Calculated properties

[r²SCAN] Pt₂PdSi (Pnma), (0 1 1) surface plane: WF = 5.00 eV
[the study of doping limits (r2SCAN+rVV10, against HSE06's band edges)] Tl2CN2 (P-1): CBM energy minus n-type Fermi-level pinning energy = 0.40 eV, p-type dopability limit above the valence band edge = 0.34 eV, larger of the n-type and p-type doping limits = 0.40 eV
[r²SCAN] GdPdCd (P-62m) (remark: the magnetic order is undecided): largest atom-resolved magnetic moment = 7.16 μ_B, μ_0M_s = 1.33 T, abs(P(EF)) = 19 %, E(lowest non-FM order) − E(FM) = 3 meV per magnetic atom; vs measured: saturation moment per atom = 2.433 μB (4.2 K, magnetization at 5 T)
[r2SCAN+rVV10] Bi2Ge2S5 (P-3m1): mean atomic volume = 23.2 Å3/atom
[r²SCAN] Ca₅Ge₃O₁₁ (P-1): magnetic moment = 0.00 μB/atom
[HSE] GaSiSe (R-3m): calculated smallest direct band-gap energy Eg,dir = 1.56 eV, calculated SOC-corrected band gap = 1.55 eV
[r2SCANh] PdCd7Si8As4P12 (P1): ΔEf = -0.26 eV per atom
[the study of adsorption in HSE06 (starting from r2SCAN's structures)] Ruddlesden-Popper Ba₂ZrO₄ (I4/mmm), (1 0 0) surface plane: DFT-HSE06 adsorption energy of atomic fluorine = 0.34 eV
[r2SCAN+rVV10] NbSeOF7 (Pnma): calculated energy band gap = 5.16 eV
[HSE] Ag₂HgSiTe₃S (Cm): calculated smallest direct band-gap energy Eg,dir = 1.12 eV, calculated SOC-corrected band gap = 1.01 eV
[HSE] Ba₂ZnS₃ (Pnma): calculated smallest direct band-gap energy Eg,dir = 3.03 eV, calculated SOC-corrected band gap = 3.00 eV; vs measured: band gap = 3.18 eV (powder, optical absorption spectrum)
[the study of doping limits (r2SCAN+rVV10, against HSE06's band edges)] Tl₃SiTe₃ (P-1): p-type dopability limit above the valence band edge = -0.31 eV
[r2SCAN+U] ordered Ca₄Hg₀.₅Zn₀.₅Fe₃Si₈O₂₄ (C2): calculated energy band gap = 2.28 eV
[DD-r2SCANH with spin-orbit coupling] Ga₂GeSe (I-42d): DD-r2SCANH minimum direct gap minus fundamental gap = 0.00 eV
[r2SCAN+rVV10] Ho₂NBr₂ (R-3m): shear modulus μ = 27 GPa, modulus of elasticity = 67 GPa
[r²SCAN] Zr₈C₄O (P-4m2), Nᵢ: Eb of one added N atom = 4.42 eV, volume occupied by a single inserted N atom = -0.8 Å³, net cell magnetic moment change ΔM for one added N atom = 0.00 μ_B